At the DFT (r2SCAN) level, V3C (Cmcm) (remark: doubtful: two programs disagree under PBEsol) shows a 589 nm reflectivity of 55.23 %, a 589 nm refractive index of 4.043, an imaginary part of the refractive index at 589 nm of 3.270 and an imaginary part of the refractive index at 193 nm of 2.551. According to DFT (r2SCAN), BiCeTe (P4/nmm, No. 129) (-4.5% biaxial strain in the (100) plane, other dimensions held) (remark: doubtful: the cells may be in different spin or electronic states, so their differences needn't come from the stated change) has a DOS within ~0.2 eV of E_F of 1.738 states/eV per atom, a spin polarization ratio near the Fermi energy of 86.74 % and a largest on-site spin moment of 0.780 μ_B. According to DFT (PBEsol), Ge7Si2C (R3m) (at 3 GPa) has a DOS within ~0.2 eV of E_F of 0.107 states/eV per atom. At the mBEEF level, BaCaTa2O6 (P4/mmm) (on the lattice of BaSrTa2O6) shows a DOS within ~0.2 eV of E_F of 0.245 states/eV per atom. According to SevenNet-0 (machine-learned potential), Gd3O2F4 (I4/mmm, No. 139) has a bulk modulus K of 86 GPa. According to r2SCAN+D3(BJ), LaHI2 (R3m, No. 160) has an average electron effective mass of 1.39 m_e. According to MS-B86bl, Pd7VGe2 (I4/mmm, No. 139) has a net magnetization of 0.15 Bohr magnetons per atom. At the DFT (PBEsol) level, CrV2HfC4 (R3m, No. 160) shows an E_f of -0.43 eV/atom. According to r2SCAN+D3(BJ), 1T-niobium(IV) selenide (P-3m1, No. 164) (-1.2% uniaxial strain along [1-100]) has a lattice parameter a of 3.453 Å, a c of 6.257 Å, a ρ of 6.400 g/cm³, an average nearest-neighbor distance ⟨d_NN⟩ of 2.592 Å, a minimum distance from Nb to its nearest neighbors of 2.592 Å and a maximum distance from Nb to its first-shell neighbors of 2.598 Å. Measurements on unstrained NbSe2 (CdI2 type, P-3m1) find a = 3.53, c = 6.29 Å (listed with 1050 C). Measurements on unstrained NbSe2 (hexagonal, P63/mmc) find a density of 6.3 g/cm³ (298 K). According to DFT (PBEsol), L12 Pt3Ti (Pm-3m, No. 221) (-0.5% uniaxial strain along [001]) has an atomic volume of 14.8 Å³ per atom. Experiment gives unstrained Pt3Ti (Pm-3m) a volume of 14.80 Å³/atom (diffraction). According to PBEsol+DMFT, Fe4Pt (I4/m) has a computed bandgap of 0.00 eV. According to r2SCAN+D3(BJ), C10H12P2O8S2 (P-1, No. 2) has an E_f of -0.35 eV/atom.